Calculated properties

Formula, Space group, System, Method, Remark, Result, experiment
L12 Pt₃Fe, -, -, DFT-PBEsol, not the ground state, N(E) within ~0.4 eV of EF 1.115 states/eV per atom; spin polarization near the Fermi level -39.78 %; maximum local spin moment 3.197 Bohr magnetons; magneto-crystalline anisotropy energy per atom (positive values indicate an easy axis) 0.000 meV atom⁻¹; magnetocrystalline anisotropy energy per unit volume (positive values favor an easy axis) 0.000 MJ/m³, "ordered moment = 3.3 μB (for Fe, neutron diffraction); Pt3Fe (chemically disordered, Fm-3m): magnetic anisotropy constant = 0.006 MJ/m³ (film, uniaxial Ku, disordered by ion irradiation)"
orthorhombic Zn₂Ag₄Ba₂SiGe, "Pmn2₁, #31", 2/2 SL, DFT-r2SCAN, -, N(E) within ~0.4 eV of EF 0.332 states/eV per atom, -
Ti2Ta2NbWCo2, P-4m2, 2 + 2 superlattice, DFT-r2SCAN, -, N(E) within ~0.4 eV of EF 0.749 states/eV per atom, -
orthorhombic RuV₅, "Cmmm, #65", -, DFT-HSE06, -, N(E) within ~0.4 eV of EF 0.709 states/eV per atom, -
orthorhombic AuPdTi, "Cmmm, #65", 1/1 SL, WC, -, N(E) within ~0.4 eV of EF 0.543 states/eV per atom, -
rutile RuO₂, -, -, SCAN, -, N(E) within ~0.4 eV of EF 0.576 states/eV per atom, -
orthorhombic IrGe, "Pnma, #62", -, optB86b-vdW, -, N(E) within ~0.4 eV of EF 0.528 states/eV per atom, -
orthorhombic Ir₅Mn, "Cmmm, #65", -, BEEF-vdW, -, N(E) within ~0.4 eV of EF 0.915 states/eV per atom; spin polarization near the Fermi level 23.63 %; maximum local spin moment 2.493 Bohr magnetons, -
1T-NbS₂, -, -, r²SCAN+D3(BJ), -, N(E) within ~0.4 eV of EF 0.520 states/eV per atom, -
tetragonal Ni₂PtCoIr₄, "P4̄m2, #115", 1/1 SL, MS1, -, N(E) within ~0.4 eV of EF 1.126 states/eV per atom, -
orthorhombic Al₄PtNi, "Pmmn, #59", 2/2 SL, HSEsol, -, N(E) within ~0.4 eV of EF 0.330 states/eV per atom, -
orthorhombic Sn₄GaAlY₄, "Pmmn, #59", 2/2 SL, r²SCAN+D3(BJ), -, N(E) within ~0.4 eV of EF 0.448 states/eV per atom, -
Y3GaN, Pm-3m, -, rSCAN, -, N(E) within ~0.4 eV of EF 0.365 states/eV per atom, -
ZrNbGa, P4/nmm, -, DFT-r2SCAN, -, N(E) within ~0.4 eV of EF 0.770 states/eV per atom, -
trigonal SnTeSe, "P3̄m1, #164", 2/2 SL, DFT (LDA), -, N(E) within ~0.4 eV of EF 0.606 states/eV per atom, -
hexagonal AlB₂, "P6/mmm, #191", -, DFT-HSE06, -, N(E) within ~0.4 eV of EF 0.106 states/eV per atom, -
tetragonal Pt₂Co, "I4/mmm, #139", -, DFT-PBEsol, -, N(E) within ~0.4 eV of EF 1.058 states/eV per atom; spin polarization near the Fermi level -38.26 %; maximum local spin moment 1.935 Bohr magnetons, -
monoclinic Fe₇ZrHf, "C2/m, #12", 2/2 SL, DFT-r2SCAN, -, N(E) within ~0.4 eV of EF 0.593 states/eV per atom; spin polarization near the Fermi level -21.97 %; maximum local spin moment 2.554 Bohr magnetons, -
NbTe2, P-6m2, -, r²SCAN+D3(BJ)-ATM, -, N(E) within ~0.4 eV of EF 0.747 states/eV per atom, -
NbB2, R-3m, -, WC, -, N(E) within ~0.4 eV of EF 0.151 states/eV per atom, -
tetragonal NiNb, "P4/mmm, #123", -, DFT (LDA), -, N(E) within ~0.4 eV of EF 0.906 states/eV per atom, -
HfVSe2S2, P-3m1, 2 + 2 superlattice, r²SCAN+rVV10, -, N(E) within ~0.4 eV of EF 0.491 states/eV per atom; spin polarization near the Fermi level 79.38 %; maximum local spin moment 1.433 Bohr magnetons, -
rhombohedral TaZrC₂, "R3̄m, #166", 2/2 SL, rMS-RPBEl, -, N(E) within ~0.4 eV of EF 0.255 states/eV per atom, -
trigonal ordered Hf₀.₅Ti₀.₅S₂, "P3̄m1, #164", 2/2 SL, r²SCAN+D3(BJ), -, N(E) within ~0.4 eV of EF 0.342 states/eV per atom, -
B2 AlPd, -, -, SG4, -, N(E) within ~0.4 eV of EF 0.323 states/eV per atom, -
Ba4Cu3Ag3, P21/m, 2 + 2 superlattice, DFT-r2SCAN, -, N(E) within ~0.4 eV of EF 0.527 states/eV per atom, -
TiCd, P4/nmm, -, BLYP, -, N(E) within ~0.4 eV of EF 0.733 states/eV per atom, -
monoclinic PdCoB₂, "P2₁/c, #14", 2/2 SL, DFT-PBEsol, -, N(E) within ~0.4 eV of EF 0.468 states/eV per atom; modulus of rigidity (Hill average) 86.37 GPa; E_Hill 235.1 GPa; polycrystalline Poisson's ratio ν (Hill average) 0.361; longitudinal sound speed in the polycrystalline material 6.745 km s⁻¹; vt (polycrystal) 3.144 km s⁻¹, -
tetragonal WZr₂Si₂, "P4/mbm, #127", -, TPSS, -, N(E) within ~0.4 eV of EF 0.375 states/eV per atom, -
Pd2AuSn, Fm-3m, -, SCAN, -, N(E) within ~0.4 eV of EF 0.376 states/eV per atom, -
orthorhombic NiCoMo₂, "Pmm2, #25", -, DFT-PBEsol, -, N(E) within ~0.4 eV of EF 0.866 states/eV per atom; modulus of rigidity (Hill average) 100.3 GPa; E_Hill 268.2 GPa; polycrystalline Poisson's ratio ν (Hill average) 0.338; longitudinal sound speed in the polycrystalline material 6.326 km s⁻¹; vt (polycrystal) 3.133 km s⁻¹, -
tetragonal CdCoRhTa, "I4̄m2, #119", -, DFT-r2SCAN, -, N(E) within ~0.4 eV of EF 0.433 states/eV per atom, -